DFT results

Within DFT-r2SCAN, HgTe3Zn2 (P63mc, hexagonal) is found to have an average volume per atom of 31 Å^3/atom.
CaCrO4Rh (P212121, orthorhombic) was studied in PBE+U, where its maximum site-projected spin moment equals 2.250 μB.
CHf2N (R-3m, rhombohedral) was studied in DFT-PBEsol, where its lattice parameter a equals 3.222 angstrom, its lattice parameter c equals 31.49 angstrom, its calculated density equals 13.48 g cm⁻³, its mean nearest-neighbor separation equals 2.255 angstrom, its min. C–1NN distance equals 2.247 angstrom and its longest center-to-vertex distance in the C coordination polyhedron equals 2.301 angstrom.
Within DFT (LDA), GaBAsSb (R3m) is found to have a harmonic average of the effective mass of holes over crystal directions of 0.154 m0.
Experimentally, BaZr0.5Sn0.5O3 (alloy, Pm-3m) has a band gap of 4.2 eV (UV-vis diffuse reflectance at room temperature). Within DFT-PBE, Ba2O6SnZr (P4/mmm, tetragonal) is found to have a theoretical energy band gap of 2.3 eV.
InPS4 (I-4, tetragonal) ((100)-plane biaxial strain: +1.5%, cell clamped out of plane) was studied in DFT-r2SCAN, where its static dielectric constant κ equals 8.
Experimentally, Cd0.5Zn0.5Se (alloy, F-43m) at ambient pressure has a band gap of 2.1 eV (experimental value quoted from Adachi's 2009 compilation). ordered Cd0.5Zn0.5Se (P3m1, trigonal) (at 6 GPa) was studied in DFT-r2SCAN, where its theoretical energy band gap equals 1.4 eV.
Zr3SiO8 (P2/m) (on the lattice of Sn3SiO8) was studied in DFT-PBEsol, where its conduction-band effective mass equals 0.67 m0.
Within DFT-PBE, Al2AuCoIn2 (R-3m, rhombohedral) is found to have a lattice parameter a of 4.214 angstrom, a lattice parameter c of 23.44 angstrom, a calculated density of 7.457 g cm⁻³ and a mean nearest-neighbor separation of 2.554 angstrom.
When PdSn (Pnma) is measured, the volume is 18.74 Å³/atom (diffraction). Within DFT-PBEsol, PdSn (Pm-3m) is found to have an average volume per atom of 18 Å^3/atom.
Within DFT-PBEsol, wurtzite GaN (P63mc) (+4.5% biaxial strain in the (0001) plane) (remark: doubtful) is found to have a mean biaxial stress (tension positive) of 15.88 GPa.
Within DFT-r2SCAN, CdO3Sn2 (C2/m, monoclinic) (ε_[010] = -2.4%, uniaxial) is found to have a lattice parameter a of 10.04 angstrom, a lattice parameter b of 5.356 angstrom, a lattice parameter c of 8.571 angstrom, a calculated density of 6.292 g cm⁻³, a mean nearest-neighbor separation of 2.149 angstrom and a min. Sn–1NN distance of 2.117 angstrom.
Within DFT-PBEsol, BiNbSi (P4/nmm, tetragonal) is found to have an elastic tensor component C33 of 194.1 GPa, an elastic tensor component C44 of 102.4 GPa, a VRH Poisson's ratio of 0.216, a polycrystalline longitudinal sound velocity of 5.056 km s⁻¹, an isotropic aggregate V_S of 3.043 km s⁻¹ and a Debye temperature derived from elastic moduli of 374.8 K.
MoCoAl10 (R-3) was studied in DFT-PBEsol, where its lattice parameter a equals 4.881 angstrom, its lattice parameter c equals 25.86 angstrom, its calculated density equals 3.966 g cm⁻³, its mean nearest-neighbor separation equals 2.660 angstrom, its min. Mo–1NN distance equals 2.713 angstrom and its longest center-to-vertex distance in the Mo coordination polyhedron equals 2.818 angstrom.
ordered Zr0.5Hf0.5Cu (Pmma, orthorhombic) was studied in DFT-PBEsol (remark: doubtful: the k-mesh, or the interpolation on it, may be too coarse), where its total DOS at the Fermi energy equals 0.957 states/eV per atom.
Experimentally, TiO2 (anatase, I41/amd) has an electron mass of 1 m_e (single crystal). Within DFT-PBEsol, rutile titanium dioxide (P42/mnm, tetragonal) (remark: doubtful) is found to have a conduction-band effective mass of 0.81 m0.
Al2GaN3 (Pm, monoclinic) was studied in DFT-PBEsol, where its average volume per atom equals 11 Å^3/atom.
Within HSEsol, O6PbSrTi2 (P4/mmm, tetragonal) is found to have a theoretical lowest direct bandgap of 3.265 eV.
Within PET-OMat-S (machine-learned potential), CoNiRu2 (P4/mmm, tetragonal) is found to have an enthalpy of formation of 0.3 eV/atom.
Within DFT (LDA), CoNiPd2 (P4/mmm, tetragonal) is found to have a mean density of states in a window of roughly ±0.2 eV centred on E_F of 1.591 states/eV per atom, a spin polarization ratio near the Fermi energy of -79.15 % and a maximum site-projected spin moment of 1.921 μB.
Within DFT-PBEsol, rutile germanium dioxide (P42/mnm, tetragonal) (ε_biax = -0.5% in the (001) plane) is found to have an E_strained − E_unstrained of 0.625 meV atom⁻¹ and a mean biaxial stress (tension positive) of -1.758 GPa.
CdO4Sn3 (P3m1, trigonal) was studied in DFT-PBEsol (remark: doubtful), where its harmonic average of the effective mass of holes over crystal directions equals 4.180 m0.
Within PBE+D3(BJ), VOF3 (Pnc2) is found to have a theoretical lowest direct bandgap of 2.181 eV.
CdNV3 (Pm-3m, cubic) was studied in DFT-PBE, where its enthalpy of formation equals -0.4 eV/atom.